Simulation summary

- ZrCe2O6 (space group C2/c, monoclinic), ion: Cu, by: interstitial, directions: 1: a search for hops corrected in HSE06 (with a learned potential, which alone relaxed some or all structures) (remark: here with no correction for the supercell's size) migration barrier for interstitial Cu along the easiest path, by HSE06 1.77 eV
- BiHg2Pt (space group Cmce, orthorhombic): r²SCAN magnetic moment 0.00 μB per atom
- PaDyO4 (space group P4/mmm, tetragonal), ion: H, by: interstitial, directions: 3: a search for hops corrected in HSE06 (with a learned potential, which alone relaxed some or all structures) migration barrier for interstitial H in all three directions, by HSE06 0.63 eV
- Cu2SiS3 (space group C2, monoclinic): HSE theoretical least direct gap 1.54 eV; vs experiment: Cu2SiS3 (Cc): band gap = 2.56 eV (powder)
- PrOs2 (space group P63/mmc), (10-11) surface: r2SCAN+rVV10 work function 3.09 eV
- RhBi4 (space group Im-3m), (110) surface: r²SCAN (remark: perhaps lowered by a distortion) surface energy 0.18 J/m²
- Sn2Sc6O (space group P-3m1, trigonal): r²SCAN elongation of the equilibrium shape 1.02, flatness of the equilibrium shape 1, share of the equilibrium shape on its main form of face 31 %, mean surface energy of the equilibrium shape 1.13 J/m², formation energy of a 5 nm particle -0.981 eV per atom, sphericity of the equilibrium shape 0.94
- Pd5Cd (space group Cmmm): r²SCAN bulk modulus 164 GPa